Simulation summary

Task: estimate the DFT-PBE result for titanium yttrium aluminum oxide (TiYAl2O6) [P-3m1] (+4.5% shear strain between [1-100] and [0001]).
Answer: spin polarisation of the electronic states near the Fermi level 100 %, maximum site-projected spin moment 0.868 μ_B, strain energy per atom 8.653 meV per atom and σ_shear 5.528 GPa

Q: What does DFT-PBE give for hexagonal close-packed Pb?
A: The average DOS within approximately ±0.2 eV of the Fermi level is 0.579 states/eV per atom, the directionally averaged bare plasma frequency is 8.378 eV, the unscreened plasma energy in the basal plane is 8.234 eV, the Drude plasma energy ħω_p along the c axis is 8.659 eV, the ρ0λ averaged over transport directions is 8.828 10⁻¹⁶ Ω m² and the basal-plane ρλ is 9.172 10⁻¹⁶ Ω m².
Experiment gives Pb (Fm-3m) a plasma energy of 7.36 eV (Drude fit by eye to infrared optical constants) and a plasma energy of 7.36 eV (from a Drude fit to permittivity).

Task: estimate the DFT (LDA) result for the Nb-Mo-Ni compound NbMoNi6 [P-6m2].
Answer: average DOS within approximately ±0.2 eV of the Fermi level 0.660 states/eV per atom

Q: What does DFT-PBEsol give for indium gallium phosphide (In2GaP3) [I-4m2]?
A: The formation enthalpy is -0.25 eV atom⁻¹.

Task: estimate the r2SCAN+D3(BJ) result for HfSnS4 [P3m1].
Answer: formation enthalpy -1.24 eV atom⁻¹

Q: What does WC give for the Ti-Nb compound TiNb [Cmmm]?
A: The mean atomic volume is 16.9 A^3/atom.

Task: estimate the DFT-PBEsol result for InBP2 [P-4m2].
Answer: mean atomic volume 17.5 A^3/atom

Q: What does DFT-PBEsol give for B2 ScRu [Pm-3m]?
A: The mean atomic volume is 15.9 A^3/atom.
As measured, ScRu (Pm-3m) has a volume of 16.43 Å³/atom (diffraction).

Task: estimate the HSE06@PBE result for gallium aluminum arsenide (GaAl2As3) [P3m1].
Answer: calculated direct band gap 1.912 eV

Q: What does DFT-PBEsol give for Nb2AsP [Pc] (-1.5% uniaxial strain along [100], other dimensions held)?
A: The strain energy per atom is 5.445 meV per atom and the uniaxial stress (tension positive) is -6.849 GPa.

Task: estimate the DFT (LDA) result for L10 NiFe [P4/mmm].
Answer: mean atomic volume 10.4 A^3/atom
Measurements on it find a volume of 11.49 Å³/atom (diffraction).

Task: estimate the MS2 result for CaMg2Sb2 [P-3m1] (+0.75% biaxial strain in the (0001) plane).
Answer: calculated direct band gap 1.593 eV